{"formula": "Pd3Sn4", "sg": "R-3m", "xc": "PET-MAD-S 1.6 (machine-learned potential)", "volume [Å³ per atom]": 21.2}
{"formula": "Y2CuZn4Ga3", "sg": "P-4m2", "case": "+1% biaxial strain in the (100) plane", "xc": "DFT-HSE06", "volume [Å³ per atom]": 18.3}
{"formula": "C12H30I4N2", "sg": "C2/m", "xc": "DFT-r2SCAN", "volume [Å³ per atom]": 12.1, "lab value": "volume 11.72 Å³/atom (295 K, diffraction)"}
{"formula": "TiIr", "sg": "Pm-3m", "case": "at 12 GPa", "xc": "DFT-r2SCAN", "volume [Å³ per atom]": 14.3, "lab value": "TiIr (P4/mmm) at ambient pressure: volume 14.74 Å³/atom (diffraction)"}
{"formula": "Sr2LiAgIn4Pb2", "sg": "Amm2", "xc": "PET-OMat-S (machine-learned potential)", "volume [Å³ per atom]": 28.5}
{"formula": "Ga3AlP2As2", "sg": "Fmm2", "xc": "DFT-HSE06", "volume [Å³ per atom]": 21.6}
{"formula": "CaCdOS", "sg": "P63mc", "case": "+1.5% uniaxial strain along [0001]", "xc": "DFT (LDA)", "volume [Å³ per atom]": 18.6}
{"formula": "Pr2Fe2O3Se2", "sg": "I4/mmm", "case": "-1.5% biaxial strain in the (001) plane", "xc": "DFT-r2SCAN", "volume [Å³ per atom]": 16.6}
{"formula": "Ga5N2PAs2", "sg": "R3m", "xc": "DFT-PBEsol", "volume [Å³ per atom]": 17.4}
{"formula": "La8Pd2Se2S3O", "sg": "C2/m", "case": "at 4.5 GPa", "xc": "DFT-PBEsol", "volume [Å³ per atom]": 23.6}
{"formula": "ordered Ta0.1Nb0.9", "sg": "P4/mmm", "case": "+1% biaxial strain in the (001) plane", "xc": "DFT-r2SCAN", "volume [Å³ per atom]": 18.1}
{"formula": "Cu2ZnSnSe4", "sg": "Pmn2_1", "xc": "DFT-PBEsol", "volume [Å³ per atom]": 22.7, "lab value": "Cu2ZnSnSe4 (I-42m): volume 22.93 Å³/atom (diffraction)"}
{"formula": "ScTi2B6", "sg": "P6/mmm", "xc": "DFT-PBEsol", "volume [Å³ per atom]": 8.8}
{"formula": "ordered CsBaAs0.5Sb0.5", "sg": "P4mm", "xc": "DFT (LDA)", "volume [Å³ per atom]": 44.5}
{"formula": "SrCd2Au2Al2", "sg": "R-3m", "xc": "PET-OMat-S (machine-learned potential)", "volume [Å³ per atom]": 23.1}
{"formula": "HfSe2", "sg": "Pa-3", "xc": "DFT (LDA)", "volume [Å³ per atom]": 22.6}